First-principles data

As measured, CdS (P63mc) has a volume of 25.12 Å³/atom (diffraction). PBE+D3(BJ) gives wurtzite CdS (P63mc) a mean atomic volume of 25.0 Å³ per atom.
In experiments on Mn2SiO4 (olivine, Pnma), the formation enthalpy is -1727.2 kJ/mol (298.15 K). GGA-PBEsol gives Mn₂SiO₄ (Fd3̄m, no. 227) (remark: not the ground state) a heat of formation of -1.91 eV per atom.
PBE+U predicts that Li₁₄MnFeO₉ (P1, no. 1) has a lattice parameter a of 5.847 Å, a b lattice parameter of 5.857 Å and a lattice parameter c of 8.074 Å.
Measurements on PbTiO3 (tetragonal perovskite, P4mm) find a bulk modulus of 82.4 GPa (Birch-Murnaghan fit, K0' assumed 4.0, X-ray diffraction compression). optB88-vdW predicts that cubic perovskite PbTiO₃ has an incompressibility of 177 GPa.
GGA-PBEsol gives Ru₂Cu₃ (R3̄m, no. 166) (-1% (0001) biaxial strain) a perpendicular strain ε_⊥ along the (0001) normal of 0.709 %.
PET-OMat-S (machine-learned potential) gives CsLuC₂O₆ (C2/c, no. 15) (+2% strain applied along the [100] axis) a strain energy of 0.615 meV per atom and a σ (uniaxial, tension positive) of 0.615 GPa.
Measurements on LiAg2In (Fm-3m) find a = 6.57 Å (diffraction). GGA-PBEsol gives Heusler LiAg₂In a density ρ of 8.146 g/cm^3, a mean nearest-neighbour distance of 2.817 Å, a lattice parameter a of 6.505 Å and a ⟨d_NN⟩ (In site, 8-fold coordination) of 2.817 Å.
MACE-MPA-0 (machine-learned potential) predicts that PdNiSi₂ (P2₁/m, no. 11) (+1% (001) biaxial strain) has a mean atomic volume of 13.5 Å³ per atom.
GGA-PBE gives defect chalcopyrite ZnGa₂S₄ a calculated band gap E_g of 2.19 eV.
CHGNet 0.3.0 (machine-learned potential) gives L12 Fe₃Pt (+2% (001) biaxial strain) a lowest Γ-point phonon frequency excluding acoustic modes (imaginary reported as negative) of -59.79 cm^-1.
GGA-PBEsol gives WTeO₆ (P4/mmm, no. 123) (pressure: 3 GPa) (remark: doubtful) a mean atomic volume of 14.0 Å³ per atom.
In the lab, HGaO2 (α, Pnma) shows an optical gap of 5.27 eV (direct allowed transition, sol-gel dip-coated film on quartz, UV-VIS absorption). GGA-PBE predicts that alpha-HGaO₂ has a calculated minimum direct band gap of 3.760 eV.
PBE+D2 gives Sr₃Fe₂O₅I₂ (I4/mmm, no. 139) an electronic density of states near the Fermi level (within about 0.4 eV) of 0.313 states/eV per atom, a spin polarization ratio near the Fermi energy of -24.80 % and a maximum site-projected spin moment of 3.115 Bohr magnetons.
rev-vdW-DF2 predicts that WVSe₂Te₂ (P6̄m2, no. 187) (alternating spin-up and spin-down (101̄0) planes) has a mean atomic volume of 22.3 Å³ per atom.
GGA-PBE predicts that Ti₂MoFe (P2/m, no. 10) has a mean atomic volume of 14.6 Å³ per atom.
GGA-PBEsol gives La₂ZnTiO₆ (R3̄, no. 148) (-2% (0001) biaxial strain) a perpendicular strain ε_⊥ along the (0001) normal of 1.751 %.
In experiments on CuRh2Sn (Fm-3m), the volume is 14.51 Å³/atom (diffraction). MACE-MPA-0 (machine-learned potential) gives Heusler CuRh₂Sn a mean atomic volume of 15.1 Å³ per atom.
PBE+D3(BJ) predicts that SnSSe (P6₃mc, no. 186) (+1.6% (0001) biaxial strain) (remark: doubtful) has a static dielectric constant ε_0 of 19.5.
PET-OMat-S (machine-learned potential) gives Ru₃Sn₂ (R3̄m, no. 166) a Hill shear modulus of 24.99 GPa, a Hill-averaged Young's modulus of 71.06 GPa, a second-order elastic constant C11 of 200.0 GPa, a second-order elastic constant C12 of 177.6 GPa, a second-order elastic constant C13 of 83.46 GPa and a second-order elastic constant C33 of 275.8 GPa.
PET-MAD-S 1.6 (machine-learned potential) gives Ga₅InSb₆ (P3m1, no. 156) a heat of formation of -0.23 eV per atom.
GGA-PBEsol gives delafossite CuRhO₂ (R3̄m, no. 166) (+1.6% [11̄00] uniaxial strain, lateral dimensions fixed) (remark: doubtful) a direction-averaged hole mass m_h (harmonic mean) of 1.877 m0.
mBJ predicts that Ge5Si (Imm2) (+0.75% biaxial strain in the (001) plane) has a direction-averaged hole mass m_h (harmonic mean) of 0.141 m0.
GW (G0W0 from PBE) predicts that GaScO₃ (R32, no. 155) has a calculated band gap E_g of 5.69 eV.
r²SCAN predicts that LuAl3O6 (R3) has a CBM effective mass of 0.42 m0.
In the lab, Mg2Pb (Fm-3m) shows a bulk modulus of 38.6 GPa. r²SCAN predicts that Mg₂Pb (Fm3̄m, no. 225) has an incompressibility of 41 GPa.
Measurements on LaPd2Al3 (P6/mmm) find a band gap of 0 eV (a metal, no gap). GGA-PBEsol predicts that LaPd₂Al₃ (P6/mmm, no. 191) has a calculated band gap E_g of 0.00 eV.
rev-vdW-DF2 predicts that Al₃B₅As₈ (Pm, no. 6) has a heat of formation of 0.12 eV per atom.
GGA-PBE predicts that WN₂ (P6̄m2, no. 187) (+2% [11̄00] uniaxial strain, lateral dimensions fixed) has a strain energy of 6.801 meV per atom and a σ (uniaxial, tension positive) of 11.10 GPa.
Experiment gives unstrained Mn3Sn (P63/mmc) a volume of 15.77 Å³/atom (diffraction). CHGNet 0.3.0 (machine-learned potential) gives Mn₃Sn (I4/mmm, no. 139) (+1.2% (001) biaxial strain) (remark: doubtful: it relaxed to a cell whose proportions differ from the given one's by over 8%) a mean atomic volume of 15.6 Å³ per atom.
GGA-PBE gives TiZr₂NbSi₄ (Pmmm, no. 47) a mean atomic volume of 16.7 Å³ per atom.
MACE-MPA-0 (machine-learned potential) gives RuSi₂ (Fm3̄m, no. 225) (cell parameters taken from CoSi₂) (remark: without LO-TO splitting) a highest optical phonon frequency at Γ of 405 cm^-1.
SevenNet-l3i5+D3(BJ) (machine-learned potential) gives Sc₃GaN₄ (P3̄m1, no. 164) a mean atomic volume of 12.7 Å³ per atom.